trigonal Mo2CrTiN4 in P-3m1 by MACE-MPA-0 (machine-learned potential) => formation enthalpy -0.72 eV/atom
TiSiO4 in F-43m by DFT-PBEsol => formation enthalpy -2.93 eV/atom
monoclinic Co3AuNi4 in Cm by DFT-HSE06 => calculated bandgap energy 0.00 eV
hexagonal TiCuAu in P6/mmm by DFT (LDA) => D(E) averaged from about 0.4 eV below to about 0.4 eV above E_F 0.754 states/eV per atom
orthorhombic Ti4PtNiAl6 in Imm2, biaxial ε_∥ = +0.5%, (001) plane by DFT-HSE06 => D(E) averaged from about 0.4 eV below to about 0.4 eV above E_F 0.465 states/eV per atom, strain-induced change in total energy 0.597 meV atom⁻¹, average of the two in-plane principal stresses (tension taken as positive) 1.169 GPa
monoclinic C4H7I2NTe2 in Cc by DFT-r2SCAN => harmonic average of the effective mass of holes over crystal directions 2.993 m0
B2 CoGa in Pm-3m, +1.2% uniaxial strain along [001] by r²SCAN-L => volume per atom 11.6 A^3/atom [observed: unstrained CoGa (Pm-3m): volume = 11.98 Å³/atom (diffraction)]
orthorhombic Mo4Co3Ir in Pmm2 by DFT-r2SCAN => formation enthalpy 0.06 eV/atom
rhombohedral Ga5N3As2 in R3m by DFT-r2SCAN => formation enthalpy -0.23 eV/atom
cubic SnTiF6 in Fm-3m by DFT-r2SCAN => volume per atom 19.4 A^3/atom
orthorhombic PdNiPtSi2 in Pmc2_1, biaxial ε_∥ = -1.2%, (100) plane by SevenNet-0 (machine-learned potential) (remark: doubtful: it relaxed to a cell whose proportions differ from the given one's by over 8%) => strain-induced change in total energy 2.283 meV atom⁻¹, average of the two in-plane principal stresses (tension taken as positive) -2.186 GPa
Ni2CuIn2 in P3m1 by DFT-r2SCAN => elastic modulus C33 233.8 GPa, elastic modulus C44 26.76 GPa, Hill-averaged Poisson ratio 0.355, polycrystalline longitudinal sound velocity 4.453 km s⁻¹, transverse acoustic velocity v_T in polycrystalline form 2.112 km s⁻¹, Debye temperature from elastic constants 281.8 K
monoclinic TeBr in C2/m, sheared by +2.25% between the [010] and [100] axes by rev-vdW-DF2 => calculated bandgap energy 0.61 eV
NbMo6 in R-3m by MACE-MPA-0 (machine-learned potential) => volume per atom 16.0 A^3/atom
URuGa in P-62m, +1.5% uniaxial strain along [0001] by DFT-PBEsol => average transverse strain -0.707 %
monoclinic Sr2HfPtO6 in C2/m, pressurized to 20 GPa by DFT-r2SCAN (remark: doubtful) => m_e* 0.47 m0
tetragonal Nb5Ge3, biaxial ε_∥ = +1%, (100) plane by PET-MAD-S 1.6 (machine-learned potential) => volume per atom 17.1 A^3/atom
triclinic Mg3Zr2TaZn3Sn3 in P-1, P-1 ordering, 44% unlike pairs by r²SCAN+rVV10 (remark: doubtful: it includes the strain energy of another functional's geometry) => formation enthalpy -0.19 eV/atom
cubic SrSiCl6 in Fm-3m by DFT (LDA) => volume per atom 30.9 A^3/atom
tetragonal LiHgPS4 in I-4 by PET-MAD-S 1.6+D3(BJ) (machine-learned potential) => elastic modulus C44 17.38 GPa, Hill-averaged Poisson ratio 0.338, polycrystalline longitudinal sound velocity 3.395 km s⁻¹, transverse acoustic velocity v_T in polycrystalline form 1.680 km s⁻¹, Debye temperature from elastic constants 197.5 K
V4AlSn in I422 by DFT-HSE06 => lowest Γ-point phonon frequency excluding acoustic modes (imaginary reported as negative) 93.34 1/cm
La3CuZrS7 in P63, +2.4% biaxial strain in the (10-10) plane by DFT-PBEsol => harmonic average of the effective mass of holes over crystal directions 1.241 m0, strain-induced change in total energy 5.566 meV atom⁻¹, average of the two in-plane principal stresses (tension taken as positive) 1.464 GPa
rhombohedral HfPd4In3 in R-3m by DFT-r2SCAN => D(E) averaged from about 0.2 eV below to about 0.2 eV above E_F 0.456 states/eV per atom
tetragonal MgY2Ni4Si3 in P-4m2 by PET-OMat-S (machine-learned potential) => lowest Γ-point phonon frequency excluding acoustic modes (imaginary reported as negative) 90.76 1/cm